Calculated properties

Calculations on Hf$_{4}$Mo intermetallic (No. 166) with r2SCAN yield a D(E) averaged from about 0.2 eV below to about 0.2 eV above E$_{F}$ of 0.780 states/eV per atom, a Drude ħω_p (rms average over x, y and z) of 3.714 eV, a Drude ħω_p (ab-plane component) of 3.725 eV, a c-axis Drude plasma frequency of 3.692 eV, a direction-averaged resistivity scaling figure of merit (ρ$_{0λ}$) of 15.06 10⁻¹⁶ Ω m² and a (ρλ)_ab of 14.27 10⁻¹⁶ Ω m².
With HISS+SOC, we obtain for Ba2InSbO6 (Fm-3m) an average volume per atom of 13.9 Å^3/atom.
With LDA, we obtain for InAlPAs (Pmm2) an E$_{form}$ of -0.38 eV per atom.
With LDA, we obtain for Cs3RbMg4Bi4 (I4mm) (remark: doubtful: it includes the strain energy of another functional's geometry) a formation energy referenced to the P4/nmm phases of CsMgBi and RbMgBi of 1.863 meV atom⁻¹.
Calculations on SiC (Cmmm) with vdW-DF3-opt2 yield an average volume per atom of 14.6 Å^3/atom. Experimentally, SiC (24-layer polytype, R3m) has a volume of 10.37 Å³/atom (diffraction).
With LAK, we obtain for silver indium gallium oxide (Ag$_{3}$In$_{2}$GaO$_{6}$) (No. 12) (remark: doubtful: it includes the strain energy of another functional's geometry) an E$_{form}$ of -1.45 eV per atom.
Calculations on cobalt arsenide (Co$_{5}$As) (No. 65) with PBEsol yield a volumetric mass density of 9.526 g/cm3, an average nearest-neighbor distance ⟨d$_{NN}$⟩ of 2.415 Å, a length of lattice vector a of 3.496 Å, a unit-cell edge length b of 10.63 Å, a cell length c of 3.467 Å and an avg. 1NN shell distance (Co site) of 2.592 Å.
With PBEsol, we obtain for Ge$_{4}$Pt$_{4}$S$_{3}$Te (No. 146) an effective mass of electrons of 0.43 m_e.